Compound & Symmetry & System & Method & Remark & Result & experiment \\
\hline
orthorhombic CoCu$_{3}$Al$_{4}$ & Cmmm & - & MACE-MPA-0 (machine-learned potential) & - & frequency of the lowest Γ-point optical mode (negative values denote imaginary frequencies) 88.51 cm⁻¹ & - \\
Cs2Cu2HfSe4 & P1 & - & PBEsol & - & formation energy -0.88 eV atom⁻¹ & - \\
orthorhombic GaB$_{2}$As$_{2}$Sb & Imm2 & -0.5% equibiaxial strain in (100) & PBEsol & - & V/N 17.4 A^3/atom & - \\
monoclinic Mo$_{2}$GaC & C2/m & - & PBEsol & - & formation energy -0.15 eV atom⁻¹ & - \\
KMnCl3 & Pm-3m & - & MACE-MPA-0 (machine-learned potential) & - & V/N 25.7 A^3/atom & - \\
orthorhombic Fe$_{5}$Hg & Cmmm & - & PBEsol & - & crystal density 10.54 g/cc; average nearest-neighbor distance ⟨d$_{NN}$⟩ 2.451 Å; lattice parameter a 4.108 Å; lattice constant b 12.03 Å; c 3.060 Å; avg. NN distance at the Hg site (14 neighbors) 2.744 Å & - \\
orthorhombic Pb$_{3}$SiC & Ima2 & - & TPSS & doubtful: it includes the strain energy of another functional's geometry & formation energy 0.54 eV atom⁻¹ & - \\
YPO4 & P6222 & - & r2SCAN & - & V/N 20.4 A^3/atom & YPO4 (I41/amd): volume 11.94 Å³/atom (diffraction) \\
Cu3Au-type PtNi$_{3}$ & - & sheared by +3.6% between the [110] and [001] axes & TPSS & - & density of states N(E) averaged over approximately E$_{F}$ ± 0.2 eV 1.479 states/eV per atom; average electron speed at the Fermi level 2.600 10⁵ m/s; near-E$_{F}$ spin polarization -66.02 %; largest atomic spin magnetic moment 0.722 Bohr magnetons; energy relative to the unstrained structure 6.658 meV/atom; stress in shear 5.072 GPa & - \\
orthorhombic TiNb$_{11}$ & Immm & under 4 GPa pressure & PBEsol & - & V/N 17.0 A^3/atom & - \\
tetragonal BaZrN$_{2}$ & P4/nmm & under uniaxial strain of +3% in the [001] direction & PET-OMAD-S (machine-learned potential) & - & V/N 18.1 A^3/atom & - \\
TaP & Cmcm & -2% biaxial strain in the (001) plane & PBEsol & - & density of states N(E) averaged over approximately E$_{F}$ ± 0.2 eV 0.396 states/eV per atom; average electron speed at the Fermi level 4.565 10⁵ m/s; energy relative to the unstrained structure 19.28 meV/atom; average in-plane normal stress (+ tensile, − compressive) -11.04 GPa & - \\
monoclinic CuBa$_{2}$Fe$_{2}$N$_{3}$ & C2/c & - & PBEsol & - & formation energy -0.55 eV atom⁻¹ & - \\
cubic TaFe$_{4}$Hg & F$\bar{4}$3m & in the TaFe$_{4}$Zn lattice & r2SCAN & - & bulk elastic modulus 222 GPa & - \\
Ti3TaAl2N2 & P3m1 & - & TM & - & density of states N(E) averaged over approximately E$_{F}$ ± 0.4 eV 0.420 states/eV per atom & - \\
tetragonal Sr$_{4}$CaS$_{5}$ & I4/mmm & - & PET-OMat-S (machine-learned potential) & - & C$_{44}$ 27.19 GPa; ν$_{H}$ 0.229; longitudinal acoustic velocity (polycrystalline average) 5.280 km/s; isotropic aggregate V$_{S}$ 3.130 km/s; Debye temperature derived from elastic moduli 343.9 K & - \\
rhombohedral W$_{2}$Ta$_{3}$C$_{5}$ & R$\bar{3}$m & in the W$_{2}$Zr$_{3}$C$_{5}$ lattice & PBEsol & - & density of states N(E) averaged over approximately E$_{F}$ ± 0.2 eV 0.423 states/eV per atom & - \\
monoclinic Nb$_{2}$TaMo$_{6}$ & C2/m & - & SevenNet-l3i5 (machine-learned potential) & - & modulus of rigidity (Hill average) 47.57 GPa; Hill-averaged Young's modulus 133.9 GPa; ν$_{H}$ 0.407; longitudinal acoustic velocity (polycrystalline average) 5.381 km/s; isotropic aggregate V$_{S}$ 2.130 km/s; Debye temperature derived from elastic moduli 281.8 K & - \\
tetragonal MnTe & P4$_{2}$/mnm & in the ZnTe lattice & PBEsol & - & magnetic moment per atom 1.94 μB per atom & - \\
orthorhombic Cs$_{3}$KPd$_{2}$H$_{4}$ & Amm2 & - & HSE06 & - & calculated lowest direct bandgap 1.798 eV & - \\
orthorhombic La$_{2}$Rh$_{2}$PdSn$_{3}$ & Amm2 & -1% equibiaxial strain in (001) & r2SCAN & - & lattice parameter a 4.490 Å; lattice constant b 4.314 Å; c 19.33 Å; crystal density 8.392 g/cc; average nearest-neighbor distance ⟨d$_{NN}$⟩ 2.804 Å; shortest La nearest-neighbour distance 3.378 Å & - \\
cubic Hf$_{4}$Ag$_{3}$AuCu$_{16}$ & P$\bar{4}$3m & under 4.5 GPa pressure & PBEsol & - & density of states N(E) averaged over approximately E$_{F}$ ± 0.4 eV 0.432 states/eV per atom & - \\
triclinic C$_{4}$H$_{8}$N$_{10}$O$_{8}$ & P$\bar{1}$ & +3% equibiaxial strain in (001) & rVV10 & doubtful & hole effective mass (harmonic mean over directions) 5.239 mₑ & - \\
γ-TiAl & P4/mmm & +1% uniaxial strain along [001], other dimensions held & r2SCAN & - & density of states N(E) averaged over approximately E$_{F}$ ± 0.2 eV 0.795 states/eV per atom; average electron speed at the Fermi level 4.090 10⁵ m/s; energy relative to the unstrained structure 1.027 meV/atom; uniaxial stress (+ tensile, − compressive) 1.899 GPa & - \\
FePt2Pd & Pmmm & - & rVV10 & without LO-TO splitting & ω$_{max}$(Γ) 202 cm⁻¹ & - \\
rhombohedral CdMg$_{3}$O$_{4}$ & R$\bar{3}$m & - & SevenNet-l3i5 (machine-learned potential) & - & C$_{44}$ 66.64 GPa; ν$_{H}$ 0.274; longitudinal acoustic velocity (polycrystalline average) 7.160 km/s; isotropic aggregate V$_{S}$ 3.993 km/s; Debye temperature derived from elastic moduli 602.4 K & - \\
SrHOF & P63mc & - & HSE06 & - & calculated lowest direct bandgap 6.615 eV & - \\
orthorhombic Ti$_{5}$Pb & Cmmm & - & LDA & - & density of states N(E) averaged over approximately E$_{F}$ ± 0.2 eV 1.313 states/eV per atom & - \\
tetragonal NiPt$_{3}$ & P4/nmm & - & PBEsol & doubtful: the differences between the cells may be largely numerical noise or rounding & MAE per atom (> 0 for easy axis) 0.016 meV/atom; volumetric magnetocrystalline anisotropy K$_{mc}$ (positive for easy axis, negative for easy plane) 0.184 MJ/m³ & - \\
CaPbTe2 & P4/mmm & - & LDA & - & formation energy -1.01 eV atom⁻¹ & - \\
CuMoO4-III & P-1 & +1% biaxial strain in the (001) plane & AM05 & - & magnetic moment per atom 0.00 μB per atom & - \\
CrVHfN3 & P3m1 & - & SevenNet-0 (machine-learned potential) & - & bulk elastic modulus 248 GPa & - \\